{"formula": "NiAgCu2Al6", "sg": "P3m1", "xc": "r2SCAN+rVV10", "mean density of states in a window of roughly ±0.4 eV centred on E_F [states/eV per atom]": 0.244}
{"formula": "TiNb3C2N2", "sg": "R3m", "case": "H_i[0] defect, supercell of 32 atoms", "xc": "TASK", "mean density of states in a window of roughly ±0.4 eV centred on E_F [states/eV per atom]": 0.275}
{"formula": "MgAu14Al", "sg": "P4/mmm", "xc": "DFT (PBEsol)", "mean density of states in a window of roughly ±0.4 eV centred on E_F [states/eV per atom]": 0.320}
{"formula": "Mn2Fe10CoNi", "sg": "Amm2", "xc": "DFT (r2SCAN)", "mean density of states in a window of roughly ±0.4 eV centred on E_F [states/eV per atom]": 0.899, "spin polarisation near the Fermi level [%]": -30.51, "largest local spin magnetic moment μ_spin [μ_B]": 2.729}
{"formula": "LaRh4In6", "sg": "I-42m", "xc": "DFT (r2SCAN)", "mean density of states in a window of roughly ±0.4 eV centred on E_F [states/eV per atom]": 0.543}
{"formula": "A15 Nb3Al", "sg": "Pm-3n", "case": "Cd_Al defect, x_Cd = 25%", "xc": "hybrid DFT (HSE06)", "mean density of states in a window of roughly ±0.4 eV centred on E_F [states/eV per atom]": 0.949}
{"formula": "Si11C", "sg": "P-4m2", "case": "Ge_Si defect (site 4 of 6), 1 in every 44 substituted", "xc": "optB88-vdW", "mean density of states in a window of roughly ±0.4 eV centred on E_F [states/eV per atom]": 0.056}
{"formula": "Nb2Ru7Al5", "sg": "P2/m", "xc": "mBEEF", "remark": "doubtful: the average over energy may be far from the value at the Fermi level itself, and can even change the other way", "mean density of states in a window of roughly ±0.4 eV centred on E_F [states/eV per atom]": 0.452}
{"formula": "MnAl11Au", "sg": "Cm", "xc": "DFT (PBEsol)", "mean density of states in a window of roughly ±0.4 eV centred on E_F [states/eV per atom]": 0.437}
{"formula": "Y3Ru2Al9", "sg": "Immm", "case": "Ga_Al defect (8-fold site), 1 in every 18 substituted", "xc": "DFT (r2SCAN)", "mean density of states in a window of roughly ±0.4 eV centred on E_F [states/eV per atom]": 0.385}
{"formula": "Mn3Si", "sg": "Fm-3m", "xc": "hybrid DFT (HSE06)", "mean density of states in a window of roughly ±0.4 eV centred on E_F [states/eV per atom]": 0.327, "spin polarisation near the Fermi level [%]": -88.36, "largest local spin magnetic moment μ_spin [μ_B]": 1.333, "experiment": "ordered moment = 1.72 μB (for Mn, the larger of two Mn sites' moments, at a low temperature, by neutron diffraction, on a single crystal)"}
{"formula": "ZrTa4C3", "sg": "P63/mmc", "case": "Sn_Ta defect (6-fold site), x_Sn = 12.5%", "xc": "DFT (LDA)", "mean density of states in a window of roughly ±0.4 eV centred on E_F [states/eV per atom]": 0.538}
{"formula": "D022 NbAl3", "case": "Fe_Al defect (site 2 of 2), 1 in every 27 substituted", "xc": "DFT (r2SCAN)", "mean density of states in a window of roughly ±0.4 eV centred on E_F [states/eV per atom]": 0.235, "spin polarisation near the Fermi level [%]": -13.38, "total spin moment per cell [μ_B]": 4.259, "largest local spin magnetic moment μ_spin [μ_B]": 3.031}
{"formula": "TiPtSe3Te", "sg": "P3m1", "case": "Sb_Pt defect, 1 in every 4 substituted", "xc": "rVV10", "mean density of states in a window of roughly ±0.4 eV centred on E_F [states/eV per atom]": 0.570}
{"formula": "MgNiSi", "sg": "I4/mmm", "case": "Si_Mg[0] defect, supercell of 30 atoms", "xc": "DFT (LDA)", "mean density of states in a window of roughly ±0.4 eV centred on E_F [states/eV per atom]": 0.462}
{"formula": "6R-TaS2", "case": "N_S defect (site 1 of 4), 1 in every 16 substituted", "xc": "vdW-DF2", "remark": "doubtful: the cells may differ in a second way, such as a distortion that only some of them made, so their differences needn't come from the stated change", "mean density of states in a window of roughly ±0.4 eV centred on E_F [states/eV per atom]": 0.494}
{"formula": "Mg3Hf2", "sg": "R-3m", "case": "V_Hf[0] defect, supercell of 35 atoms", "xc": "MVS", "mean density of states in a window of roughly ±0.4 eV centred on E_F [states/eV per atom]": 0.490}
{"formula": "GaAl2C", "sg": "P63/mmc", "xc": "r2SCAN+D4", "mean density of states in a window of roughly ±0.4 eV centred on E_F [states/eV per atom]": 0.224}
{"formula": "Nb3MnSe6", "sg": "P6322", "xc": "hybrid DFT (HSE06)", "mean density of states in a window of roughly ±0.4 eV centred on E_F [states/eV per atom]": 0.305, "spin polarisation near the Fermi level [%]": 41.33, "largest local spin magnetic moment μ_spin [μ_B]": 4.497}
{"formula": "ordered Hf2.5Zr1.5N", "sg": "C2/c", "xc": "DFT (r2SCAN)", "mean density of states in a window of roughly ±0.4 eV centred on E_F [states/eV per atom]": 0.836}
{"formula": "Ba7Al4Ge9", "sg": "Fmm2", "case": "Sn_Al defect (4-fold site), 1 in every 8 substituted", "xc": "DFT (PBEsol)", "mean density of states in a window of roughly ±0.4 eV centred on E_F [states/eV per atom]": 0.342}
{"formula": "Hf4FeGa", "sg": "P4/mcc", "case": "Sn substituting for Ga, 1 in 4", "xc": "TASK", "mean density of states in a window of roughly ±0.4 eV centred on E_F [states/eV per atom]": 0.810}
{"formula": "LaY2Cu2Al7", "sg": "C2/m", "case": "La_Al[0] defect (6-fold site), supercell of 36 atoms", "xc": "DFT (PBEsol)", "mean density of states in a window of roughly ±0.4 eV centred on E_F [states/eV per atom]": 0.449}
{"formula": "NiIn3", "sg": "P42/mnm", "xc": "DFT (LDA)", "remark": "doubtful: the average over energy may be far from the value at the Fermi level itself, and can even change the other way", "mean density of states in a window of roughly ±0.4 eV centred on E_F [states/eV per atom]": 0.492}
{"formula": "Ta4GaB", "sg": "P4/mcc", "xc": "hybrid DFT (HSE06)", "mean density of states in a window of roughly ±0.4 eV centred on E_F [states/eV per atom]": 0.383}
{"formula": "Ca3RhZn3", "sg": "P-1", "xc": "DFT (r2SCAN)", "mean density of states in a window of roughly ±0.4 eV centred on E_F [states/eV per atom]": 0.563}
{"formula": "Pt2Ge", "sg": "P31m", "case": "Zn substituting for Ge (site 1 of 2), 1 in 18", "xc": "AM05", "mean density of states in a window of roughly ±0.4 eV centred on E_F [states/eV per atom]": 0.291}
{"formula": "TaMo3Si2Ge6", "sg": "Pm", "case": "Ti_Mo defect (next to 5 Ge and 4 Si), 1 in every 6 substituted", "xc": "MVS", "mean density of states in a window of roughly ±0.4 eV centred on E_F [states/eV per atom]": 0.323}
{"formula": "Zr3TiMoC5", "sg": "Cm", "case": "B_i[0] defect, supercell of 30 atoms", "xc": "rev-vdW-DF2", "mean density of states in a window of roughly ±0.4 eV centred on E_F [states/eV per atom]": 0.262}
{"formula": "ScHf3Te8", "sg": "C2/m", "case": "neutral N interstitial, 24-atom cell", "xc": "MS-PBEl", "mean density of states in a window of roughly ±0.4 eV centred on E_F [states/eV per atom]": 0.360}
{"formula": "NbSe2", "sg": "P63/mmc", "case": "Ir_Nb defect (site 2 of 2), 1 in every 12 substituted", "xc": "vdW-DF-cx", "mean density of states in a window of roughly ±0.4 eV centred on E_F [states/eV per atom]": 0.611}
{"formula": "Sc2N", "sg": "R-3m", "case": "V_N[0] defect (site 2 of 2), supercell of 24 atoms", "xc": "WC", "mean density of states in a window of roughly ±0.4 eV centred on E_F [states/eV per atom]": 0.950}